First-principles data

Crystal  Symmetry  experiment  Functional  Remark  Result
Ba3Lu2O7  I4/mmm  -  r²SCAN  the magnetic order is undecided  maximum local magnetic moment 0.30 μB; spontaneous magnetization 0.12 T; magnitude of the spin polarisation P at the Fermi energy 90 %; energy gain of the FM state over the most stable alternative spin configuration 3 meV per magnetic atom
Sc2CuSi2  C2/m  -  r²SCAN  the magnetic order is undecided  maximum local magnetic moment 0.15 μB; spontaneous magnetization 0.06 T; magnitude of the spin polarisation P at the Fermi energy 36 %
PaCF  C2/m  -  r²SCAN  -  maximum local magnetic moment 0.43 μB; spontaneous magnetization 0.00 T; energy gain of the FM state over the most stable alternative spin configuration -31 meV per magnetic atom
Cu2(PO4)F  C2/c  -  r²SCAN+U  -  maximum local magnetic moment 0.77 μB; spontaneous magnetization 0.00 T; energy gain of the FM state over the most stable alternative spin configuration -10 meV per magnetic atom
La3GdO  Pm-3m  -  r²SCAN  -  maximum local magnetic moment 7.86 μB; spontaneous magnetization 0.00 T; magnitude of the spin polarisation P at the Fermi energy 0.00 %; energy gain of the FM state over the most stable alternative spin configuration -133 meV per magnetic atom
MgRuO4  P2_1/c  -  r²SCAN  -  maximum local magnetic moment 0.86 μB; spontaneous magnetization 0.00 T; magnitude of the spin polarisation P at the Fermi energy 0.00 %; energy gain of the FM state over the most stable alternative spin configuration -40 meV per magnetic atom
Ca4GdBi3  P-6c2  -  r²SCAN  -  maximum local magnetic moment 7.45 μB; spontaneous magnetization 0.00 T; magnitude of the spin polarisation P at the Fermi energy 0.00 %; energy gain of the FM state over the most stable alternative spin configuration -12 meV per magnetic atom
Sc2Fe3Al  P6_3/mmc  -  r²SCAN  -  maximum local magnetic moment 2.42 μB; spontaneous magnetization 0.00 T; magnitude of the spin polarisation P at the Fermi energy 0.00 %; energy gain of the FM state over the most stable alternative spin configuration -22 meV per magnetic atom
TiV2MoZn2C2  P3m1  -  r²SCAN  the magnetic order is undecided  maximum local magnetic moment 0.12 μB; spontaneous magnetization 0.02 T; magnitude of the spin polarisation P at the Fermi energy 3 %; energy gain of the FM state over the most stable alternative spin configuration 2 meV per magnetic atom
GdWO4Br  P-1  -  r²SCAN+U  the magnetic order is undecided  maximum local magnetic moment 6.87 μB; spontaneous magnetization 0.00 T; energy gain of the FM state over the most stable alternative spin configuration 0.0 meV per magnetic atom
Y3NiGe2  Pnma  -  r²SCAN+rVV10  the magnetic order is undecided  maximum local magnetic moment 0.10 μB; spontaneous magnetization 0.08 T; magnitude of the spin polarisation P at the Fermi energy 15 %
TaFeAs  Pnma  -  r²SCAN  -  maximum local magnetic moment 1.49 μB; spontaneous magnetization 0.00 T; magnitude of the spin polarisation P at the Fermi energy 0.00 %; energy gain of the FM state over the most stable alternative spin configuration -54 meV per magnetic atom
Co2MnGe  Fm-3m  ordered moment 3.25 μB (for Mn, XMCD), saturation magnetisation 1.307 T (bulk)  r²SCAN  -  maximum local magnetic moment 3.17 μB; spontaneous magnetization 1.27 T; magnitude of the spin polarisation P at the Fermi energy 80 %; energy gain of the FM state over the most stable alternative spin configuration 149 meV per magnetic atom
CrBO3  R-3c  -  r²SCAN+U  the magnetic order is undecided  maximum local magnetic moment 2.49 μB; spontaneous magnetization 0.81 T; energy gain of the FM state over the most stable alternative spin configuration 0.0 meV per magnetic atom
AlMo4S8  F-43m  -  r²SCAN  the magnetic order is undecided  maximum local magnetic moment 0.18 μB; spontaneous magnetization 0.05 T; energy gain of the FM state over the most stable alternative spin configuration 1 meV per magnetic atom
Tm3Sb  P4_2/n  -  r²SCAN  4f moments left out; the magnetic order is undecided  maximum local magnetic moment 0.15 μB; spontaneous magnetization 0.07 T; magnitude of the spin polarisation P at the Fermi energy 2 %
HfRh2Au  P4/mmm  -  r²SCAN  the magnetic order is undecided  maximum local magnetic moment 0.23 μB; spontaneous magnetization 0.08 T; magnitude of the spin polarisation P at the Fermi energy 32 %; energy gain of the FM state over the most stable alternative spin configuration 2 meV per magnetic atom
tetragonal iron hemiboride  I4/mcm  ordered moment 1.9 μB (tetragonal CuAl2-type, for Fe), saturation magnetisation 1.51 T (293 K)  r²SCAN  -  maximum local magnetic moment 2.45 μB; spontaneous magnetization 1.97 T; magnitude of the spin polarisation P at the Fermi energy 58 %; energy gain of the FM state over the most stable alternative spin configuration 164 meV per magnetic atom
GdNbRu2  P4/mmm  -  r²SCAN  -  maximum local magnetic moment 7.12 μB; spontaneous magnetization 1.13 T; magnitude of the spin polarisation P at the Fermi energy 31 %; energy gain of the FM state over the most stable alternative spin configuration 14 meV per magnetic atom
Hf2MoO6  P-1  -  r²SCAN+U  the magnetic order is undecided  maximum local magnetic moment 1.15 μB; spontaneous magnetization 0.23 T; energy gain of the FM state over the most stable alternative spin configuration 0.0 meV per magnetic atom
Li2VF6  P4_2/mnm  -  r²SCAN  the magnetic order is undecided  maximum local magnetic moment 0.77 μB; spontaneous magnetization 0.13 T; energy gain of the FM state over the most stable alternative spin configuration 1 meV per magnetic atom
Ca2Ru2O7  Fd-3m  -  r²SCAN  -  maximum local magnetic moment 1.37 μB; spontaneous magnetization 0.00 T; energy gain of the FM state over the most stable alternative spin configuration -134 meV per magnetic atom
Y3Cu2  P4/mbm  -  r²SCAN+rVV10  the magnetic order is undecided  maximum local magnetic moment 0.09 μB; spontaneous magnetization 0.06 T; magnitude of the spin polarisation P at the Fermi energy 2 %; energy gain of the FM state over the most stable alternative spin configuration 1 meV per magnetic atom
Mn2Fe3Al4  P1  -  r²SCAN  -  maximum local magnetic moment 3.53 μB; spontaneous magnetization 0.00 T; magnitude of the spin polarisation P at the Fermi energy 0.00 %; energy gain of the FM state over the most stable alternative spin configuration -19 meV per magnetic atom
Ag6Pb3ZnFe2S12  I-4  -  r²SCAN  the magnetic order is undecided  maximum local magnetic moment 3.43 μB; spontaneous magnetization 0.16 T; magnitude of the spin polarisation P at the Fermi energy 68 %; energy gain of the FM state over the most stable alternative spin configuration 1 meV per magnetic atom
Heusler Co2MnSi  Fm-3m  ordered moment 3.6 μB (L21, for Mn), saturation magnetisation 1.256 T (L21)  r²SCAN  -  maximum local magnetic moment 3.08 μB; spontaneous magnetization 1.34 T; magnitude of the spin polarisation P at the Fermi energy 100 %; energy gain of the FM state over the most stable alternative spin configuration 182 meV per magnetic atom
CeFe3(BO3)4  R32  -  r²SCAN+U  -  maximum local magnetic moment 4.03 μB; spontaneous magnetization 0.00 T; energy gain of the FM state over the most stable alternative spin configuration -17 meV per magnetic atom
ilmenite-type sodium manganese trichloride  -  -  r²SCAN+U  the magnetic order is undecided  maximum local magnetic moment 4.50 μB; spontaneous magnetization 0.00 T; energy gain of the FM state over the most stable alternative spin configuration 0.0 meV per magnetic atom
CrSnSe3  R-3  -  r²SCAN+rVV10  the magnetic order is undecided  maximum local magnetic moment 2.97 μB; spontaneous magnetization 0.29 T; energy gain of the FM state over the most stable alternative spin configuration 6 meV per magnetic atom
YMnFeO5  Pbam  -  r²SCAN+U  -  maximum local magnetic moment 3.83 μB; spontaneous magnetization 0.26 T; energy gain of the FM state over the most stable alternative spin configuration -44 meV per magnetic atom
kagome-staircase manganese(II) orthovanadate  -  ordered moment 4 μB (for Mn, 3.04 K, neutron powder diffraction)  r²SCAN+U  the magnetic order is undecided  maximum local magnetic moment 4.16 μB; spontaneous magnetization 0.38 T; energy gain of the FM state over the most stable alternative spin configuration -18 meV per magnetic atom
PtTh3Te2  P4/mmm  -  r²SCAN+rVV10  the magnetic order is undecided  maximum local magnetic moment 0.26 μB; spontaneous magnetization 0.00 T; magnitude of the spin polarisation P at the Fermi energy 0.00 %; energy gain of the FM state over the most stable alternative spin configuration -2 meV per magnetic atom